First-principles data

1. Cs2CoP2 [Cmcm]: PBE formation energy -0.36 eV per atom
2. LuMgOsY [No. 216]: PBEsol+SOC density of states within about 0.2 eV of the Fermi level 0.603 states/eV per atom, mean Fermi velocity 4.295 10⁵ m/s
3. CaF2-type nickel disilicide: PBE bulk modulus 145 GPa
4. Co2NiSi6 [No. 139], biaxially strained by -1.2% in the (001) plane: PBE (remark: without LO-TO splitting) highest zone-center phonon 392 cm⁻¹
5. HgSTe5Zn5 [No. 156]: rev-vdW-DF2 (remark: doubtful: it includes the strain energy of another functional's geometry) formation energy -0.38 eV per atom
6. TaVC2 [P63mc]: LDA formation energy -0.05 eV per atom
7. MoN2Zr [No. 166]: PBEsol density of states within about 0.2 eV of the Fermi level 0.538 states/eV per atom, mean Fermi velocity 4.864 10⁵ m/s
8. BiFIn2 [No. 129], -2.4% (001) biaxial strain, out-of-plane dimension fixed: LDA density of states within about 0.2 eV of the Fermi level 0.263 states/eV per atom, energy relative to the unstrained cell 7.361 meV/atom, mean in-plane stress, positive in tension -2.035 GPa
9. α-elemental tin: GFN1-xTB (tight binding) volume 34.4 Å³ per atom; vs experiment: volume = 34.19 Å³/atom (diffraction)
10. iron orthotantalate [No. 22]: PET-OMat-S (machine-learned potential) volume 12.8 Å³ per atom
11. ScYN2 [P4/mmm]: HSE06 computed smallest direct gap 0.949 eV
12. V2SSe3 [P3m1], -1% biaxial strain in the (0001) plane: LDA (remark: doubtful) energy relative to the unstrained cell 2.875 meV/atom, mean in-plane stress, positive in tension -1.987 GPa
13. Ge2Sb2Se5 [No. 164]: LDA volume 23.6 Å³ per atom
14. HgSTeZn [No. 156], biaxially strained by +1.5% in the (0001) plane: LDA computed band gap 0.00 eV
15. In3P2Sb [P3m1]: LDA bulk modulus 60 GPa
16. beta-trisilicon tetranitride, -0.75% strain applied along the [0001] axis: PBEsol lattice constant a 7.638 Å, lattice constant c 2.889 Å, density 3.192 g/cm³, mean distance to the nearest neighbour 1.734 Å, shortest distance from Si to its first shell of neighbours 1.734 Å, longest distance from Si to its first shell of neighbours 1.741 Å; vs experiment: unstrained Si3N4 (β, P63/m): density = 3.1 g/cm³ (ceramic, hot-pressed); unstrained Si3N4 (β, hexagonal, P63/m): a = 7.607, c = 2.909 Å
17. inverse perovskite Ba3OPb, biaxially strained by -1.6% in the (001) plane: PBEsol volume 31.4 Å³ per atom; vs experiment: unstrained Ba3OPb (Pm-3m): volume = 32.54 Å³/atom (diffraction)
18. ordered Ge0.75Si0.25 [No. 156], -1.5% strain applied along the [0001] axis: PET-MAD-S 1.6 (machine-learned potential) (remark: without LO-TO splitting) highest zone-center phonon 400 cm⁻¹
19. GaBAs2 [R3m], at 3 GPa: PBE (remark: doubtful: the gap is so narrow that the bands may be inverted) electron effective mass 0.11 electron masses
20. AlCl6Cs2Na [No. 225], biaxially strained by -3% in the (001) plane: PBE0@PBE computed band gap 6.40 eV
21. B2 MnNi [No. 221], in the NiZn lattice: PBE mean distance to the nearest neighbour 2.504 Å, mean distance from the Mn site to its 8 nearest neighbours 2.504 Å
22. ordered PtSi0.25Ge0.75 [No. 146]: MACE-MPA-0 (machine-learned potential) volume 16.1 Å³ per atom
23. ordered Si0.5Ge0.125Sn0.375 [No. 160], biaxially strained by -1.6% in the (0001) plane: PBEsol density of states within about 0.2 eV of the Fermi level 0.209 states/eV per atom, energy relative to the unstrained cell 5.687 meV/atom, mean in-plane stress, positive in tension -2.059 GPa
24. La2Li2Se10Sn3 [No. 139], at p = 4 GPa: PBE (remark: doubtful) density of states within about 0.4 eV of the Fermi level 0.175 states/eV per atom